Calculated properties

compound & space group & case & theory & calculated smallest direct gap [eV] & measured \\
\hline
InGaAlSb3 & Imm2 & - & SCAN & 0.306 & - \\
WSeTe & - & 2D slab & HSEsol & 1.744 & - \\
rhombohedral SnCaF6 & R-3, No. 148 & - & HSE06@PBE & 7.728 & - \\
trigonal Ga2InLuO6 & P-3m1, No. 164 & - & HSE06 & 3.791 & - \\
tetragonal magnesium orthosilicate & I4/mmm, No. 139 & - & HSE06@PBE & 5.982 & Mg2SiO4 (Pnma): optical gap = 8.4 eV (optical absorption and reflectivity) \\
monoclinic ordered Mg0.75Cd0.25O & P2/m, No. 10 & constrained to the Mg3ZnO4 lattice & HSE06 & 3.826 & - \\
orthorhombic ordered Mg0.5Cd0.5S0.5Se0.5 & Pmm2, No. 25 & +0.5% [010] uniaxial strain & HSE06@PBE & 2.553 & - \\
InAlSb2 & R3m & -3% uniaxial strain along [0001] & GW (G0W0@PBE) & 0.812 & - \\